{"formula": "monoclinic ordered Cs0.5K1.5Se3", "sg": "Cm, no. 8", "xc": "PET-MAD-S 1.6 (machine-learned potential)", "volume [Å³ per atom]": 33.1}
{"formula": "B20 MnSi", "sg": "P213", "case": "-0.5% biaxial strain in the (001) plane", "xc": "MACE-MPA-0 (machine-learned potential)", "volume [Å³ per atom]": 11.7, "experiment": "unstrained MnSi (P213): volume 11.82 Å³/atom (diffraction)"}
{"formula": "monoclinic ordered Sn0.625Ge0.375", "sg": "Cm, no. 8", "case": "Cm ordering, 62% unlike pairs", "xc": "DFT (PBEsol)", "formation energy [eV per atom]": 0.05}
{"formula": "Ga7N3As3Sb", "sg": "R3m", "xc": "DFT (LDA)", "density of states within about 0.4 eV of the Fermi level [states/eV per atom]": 0.159}
{"formula": "hexagonal CrNbAs2Cl2", "sg": "P-6m2, no. 187", "xc": "rev-vdW-DF2", "density [g/cm³]": 5.360, "mean distance to the nearest neighbour [Å]": 2.498, "lattice constant a [Å]": 3.104, "lattice constant c [Å]": 27.16, "mean distance from the Nb site to its 6 nearest neighbours [Å]": 2.626}
{"formula": "monoclinic SnSi3CGe3", "sg": "Pm, no. 6", "xc": "optB88-vdW", "density of states within about 0.2 eV of the Fermi level [states/eV per atom]": 0.137}
{"formula": "trigonal titanium dioxide (TiO2)", "sg": "P3221, no. 154", "case": "biaxially strained by +0.8% in the (0001) plane", "xc": "PW91", "lowest optical phonon at the zone centre (negative if imaginary) [cm⁻¹]": 11.90}
{"formula": "hexagonal tin dioxide (SnO2)", "sg": "P6222, no. 180", "xc": "DFT (r2SCAN)", "density [g/cm³]": 3.651, "mean distance to the nearest neighbour [Å]": 1.928, "lattice constant a [Å]": 5.998, "lattice constant c [Å]": 6.600, "shortest distance from Sn to another atom [Å]": 1.928, "experiment": "SnO2 (cassiterite, P42/mnm): density 6.95 g/cm³ (single crystal)"}
{"formula": "orthorhombic Zn2Cd4SeTe5", "sg": "Pmm2, no. 25", "xc": "DFT (LDA)", "mean electron effective mass [electron masses]": 0.05}
{"formula": "orthorhombic ordered In0.75Ga0.25Se", "sg": "Cmmm, no. 65", "case": "-1.5% uniaxial strain parallel to [001]", "xc": "rev-vdW-DF2", "density of states within about 0.2 eV of the Fermi level [states/eV per atom]": 0.366}
{"formula": "trigonal Mg6SeSTe4", "sg": "P3, no. 143", "xc": "DFT (LDA)", "formation energy [eV per atom]": -1.00}
{"formula": "orthorhombic AuAg2In2", "sg": "Aea2, no. 41", "case": "at 4 gigapascals", "xc": "PET-OMAD-S (machine-learned potential)", "volume [Å³ per atom]": 19.6}